DFT results

We ran DFT-LDA on a (0001)-oriented 4H-germanium surface in P63/mmc (film thickness: 13.3 Å, termination: H) and found that its computed lowest direct band-gap energy E_dir is 0.414 eV. When HfZrGe2O8 in I-4m2 is calculated with GGA-PBEsol, the cell volume per atom is 12 Å³ per atom. We ran GGA-PBEsol on a (100)-oriented Ru3Rh4 surface in C2/m (13.4-Å-thick slab) and found that its DOS within ~0.2 eV of E_F is 1.332 states/eV per atom. We ran r²SCAN on the neutral Ti_Zr defect (next to 6 Pt, 5 Si, 2 Ti and 2 Zr) in Zr3TiPt4Si4 in Pm (24-atom supercell) and found that its DOS within ~0.4 eV of E_F is 0.315 states/eV per atom. When a (110)-oriented rock-salt titanium nitride surface in Fm-3m (4.5-Å-thick slab) is calculated with GGA-PBE, the DOS within ~0.2 eV of E_F is 0.569 states/eV per atom. We ran GGA-PBEsol on Sc3Al2InN6 in Pmm2 and found that its electron band mass is 0.41 mₑ. We ran GGA-PBEsol on a (101)-oriented HfTaO4 surface in P4/mmm (5.8-Å-thick slab) and found that its γ_surf is 1.1 J m-2. When the Co_Cr defect in CrTiN2 in P4/mmm (substituted fraction x = 1/8) is calculated with GGA-PBEsol, the DOS within ~0.4 eV of E_F is 0.447 states/eV per atom, the degree of spin polarisation around E_F is 3.13 %, the total spin moment m_s of the cell is 19.45 Bohr magnetons and the largest single-site spin moment (m_max) is 2.434 Bohr magnetons. We ran GGA-PBEsol on a (110) film of InTe (about 11 Å thick, with Cd for the outermost In) (remark: doubtful) and found that its DOS within ~0.2 eV of E_F is 0.394 states/eV per atom. We ran PET-MAD-S 1.6 (machine-learned potential) on vanadium nitride in P63/mmc and found that its cell volume per atom is 9 Å³ per atom. In experiments on VN (Fm-3m), the volume is 8.79 Å³/atom (diffraction). When a 2D slab of Fe2AsI in P4mm (layer count 1) is calculated with DFT-LDA, the magnetic moment per atom is 1.4 Bohr magnetons per atom. We ran PBE0@PBE on a (001)-oriented rock-salt rubidium chloride surface (19.6-Å-thick slab) and found that its computed band gap E_g is 6.8 eV. As measured, bulk RbCl (Fm-3m) has a band gap of 8.29 eV. When MgHf2O5 in Cmcm is calculated with GGA-PBEsol (remark: without LO-TO splitting), the highest Γ-point phonon frequency is 741 cm^-1. We ran GGA-PBE on Zn substituting for Ga in Ga2Al3 in C2/m (1 in 12) (remark: doubtful) and found that its DOS within ~0.4 eV of E_F is 0.371 states/eV per atom. We ran HSE06@PBE on a (11-20)-oriented BaAg2S2 surface in P-3m1 (4.4-Å-thick slab) and found that its computed band gap E_g is 2.3 eV. When a (010)-oriented TiIrSi2 surface in P21/m (4.0-Å-thick slab) is calculated with GGA-PBE, the DOS within ~0.2 eV of E_F is 0.548 states/eV per atom. When the (100) surface of Co3Al8 in C2/m (8.0 Å film) is calculated with DFT-LDA, the DOS within ~0.2 eV of E_F is 0.436 states/eV per atom. When a (100)-oriented MnP-type nickel monosilicide surface (5.1-Å-thick slab) is calculated with WC (remark: doubtful: it includes the strain energy of another functional's geometry), the γ_surf is 2.4 J m-2. We ran GGA-PBEsol on the neutral Ga_As defect (next to 4 In) in InGaAs2 in P3m1 (32-atom supercell) and found that its computed HOMO-LUMO energy gap ΔE_HL is 0.000 eV. We ran DFT-LDA on tausonite (strontium titanate) and found that its a-axis lattice constant is 3.862 Å. Experimentally, it has a = 3.91 Å (single crystal, substrate, X-ray diffraction). When tetragonal lead(II) oxide is calculated with rev-vdW-DF2, the cell volume per atom is 20 Å³ per atom. When it is measured, the volume is 19.68 Å³/atom (77 K, diffraction). When a sheet of δ-GaSe in P63mc (2 layers) is calculated with HSE06+D3(BJ), the VBM depth below vacuum is 5.9 eV. In the lab, GaSe (P-6m2) shows an ionisation energy of 5.4 eV (ultraviolet photoemission in ultrahigh vacuum). When a (11-20)-oriented InGaSbAs surface in R3m (6.5-Å-thick slab) is calculated with vdW-DF2 (remark: doubtful: it includes the strain energy of another functional's geometry), the γ_surf is 0.4 J m-2. When the neutral V_In defect in Cu2InScO4 in P-3m1 (32-atom supercell) is calculated with GGA-PBEsol, the avg. 1NN radial relaxation around the defect (+ outward, − inward) is 0.181 Å and the largest displacement of a host atom is 0.302 Å.